When Cd2GaIn3O8 (#166) (+1.6% biaxial strain parallel to (0001)) is calculated with HSE06@PBE, the calculated E_gap is 2.21 eV. We ran DFT-LDA on In3GaSbAs3 (Pmm2) (+2% biaxial strain in the (001) plane) (remark: doubtful: so small a gap may close between the k-points) and found that its calculated E_gap is 0.02 eV. We ran HSE06@PBE on cubic perovskite LAO and found that its calculated E_gap is 5.17 eV. In the lab, LaAlO3 (R-3c) shows a band gap of 5.6 eV (single crystal, optical measurement). When an isolated sheet of SeSnTe is calculated with HSEsol, the calculated E_gap is 0.00 eV.